Computed values

* InS, sheet, two layers, parallel, S over a hollow: PBE+D3(BJ) binding energy of the two layers 0.286 J/m²
* Ba4BiSb (I4mm), 1 + 1 superlattice: WC (remark: doubtful: it includes the strain energy of another functional's geometry) energy of formation -0.9 eV per atom
* tin diselenide, two-dimensional structure, two layers, turned 180°, Se over Se: HSE06@PBE electron affinity 5.1 eV
* ZrSnS3Te (P1), 1 + 1 superlattice: DFT (r2SCAN) calculated band gap 1.0 eV
* In2PSb (P-4m2): DFT (PBEsol) density 5.327 g/cm³, mean distance to the nearest neighbour 2.643 Å, lattice constant a 4.381 Å, lattice constant c 6.210 Å, mean distance from P to its 4 nearest neighbours 2.597 Å
* zirconium ditelluride, two-dimensional structure, two layers, turned 180°, Te over Te: DFT (PBE) density of states within about 0.2 eV of the Fermi level 0.305 states/eV per atom
* CdHgZn2Se2Te2 (Pm), 1 + 1 superlattice: DFT (r2SCAN) hole mass (harmonic mean over directions) 0.165 m_e
* Ga4Sb3P (P-43m): DFT-LDA volume 25 Å³ per atom
* niobium vanadium oxide NbVO4 (Cmmm), 1 + 1 superlattice: DFT-LDA net moment 0.3 μB per atom
* TaSe2, sheet, two layers, parallel, Se over Se: LDA (VWN) density of states within about 0.2 eV of the Fermi level 0.819 states/eV per atom
* TiCl4 (P2/c): PBE+D3(BJ) volume 25 Å³ per atom [lab value: TiCl4 (P21/c): volume = 29.62 Å³/atom (150 K, diffraction)]
* gallium(II) sulfide, two-dimensional structure: PBE+D3 electron affinity 3.8 eV
* TiTaNbC3 (P3m1): DFT (r2SCAN) density of states within about 0.4 eV of the Fermi level 0.304 states/eV per atom
* TiSeS (P-3m1), 2 + 2 superlattice: r²SCAN+D3(BJ) calculated band gap 0.0 eV
* SnPbSTe (Pm), 1 + 1 superlattice: DFT (PBE) (remark: doubtful) hole mass (harmonic mean over directions) 0.149 m_e
* TlGaSeTe, sheet: PBE+D3(BJ) energy of formation -0.1 eV per atom
* CsSnIBr2 (P4/mmm): DFT (PBEsol) energy of formation -1.3 eV per atom
* MnNi3Al4 (P4/mmm): DFT (PBE) density of states within about 0.4 eV of the Fermi level 0.463 states/eV per atom, spin polarisation near the Fermi level -13.00 %, largest spin moment on one atom 2.000 μB
* rhombohedral lithium niobate (R3c): HSE06@PBE calculated band gap 5.5 eV [lab value: band gap = 4.0 eV (approximate)]
* TaNbAsP (Pmn21), 2 + 2 superlattice: DFT (PBE) mean distance from Ta to its 6 nearest neighbours 2.588 Å
* lead chloride, two-dimensional structure, two layers, parallel, Cl over Cl: rev-vdW-DF2 electron affinity 4.5 eV
* molybdenum ditelluride, two-dimensional structure: hybrid DFT (HSE06) ionization potential 5.2 eV
* zinc-blende gallium phosphide (F-43m): DFT (PBE) Vickers hardness (empirical estimate) 7.732 GPa, longitudinal speed of sound in a polycrystal 6.008 km/s, transverse speed of sound in a polycrystal 3.572 km/s, elastic Debye temperature 427.9 K [lab value: Knoop hardness = 964 kgf/mm² (zincblende), longitudinal speed of sound = 6.32 km/s (298 K), transverse speed of sound = 3.75 km/s, Debye temperature = 445 K (cubic, 300 K)]
* ScGaIn2O6 (P-6m2), 1 + 1 superlattice: SevenNet-l3i5+D3(BJ) (machine-learned potential) elastic Debye temperature 468.0 K
* aluminum indium gallium phosphide AlInGaP3 (Pm), 1 + 1 superlattice: DFT (PBEsol) mean electron mass 0.14 electron masses
* indium gallium selenide InGaSe2, two-dimensional structure, two layers, parallel, Se over Se: DFT-LDA (remark: doubtful) electron affinity 4.8 eV
* Hg2Zn2Se2TeS (P3m1), 1 + 1 superlattice: DFT (PBEsol) energy of formation -0.4 eV per atom
* Zn3SSeTe (Cm): vdW-DF-cx (remark: doubtful) hole mass (harmonic mean over directions) 0.246 m_e
* zinc cadmium mercury sulfide ZnCdHg2S4 (Pm), 1 + 1 superlattice: DFT (PBE) mean electron mass 0.07 electron masses
* MoSSe, two-dimensional structure, two layers, parallel, Se over S: DFT (PBE) (remark: doubtful) ionization potential 6.0 eV
* rubidium sodium lithium selenide RbNaLi2Se4 (P-6m2), 3 + 3 superlattice: DFT (PBEsol) volume 25 Å³ per atom
* TaNbW4 (Cmmm), 1 + 1 superlattice: DFT (PBEsol) energy of formation -0.1 eV per atom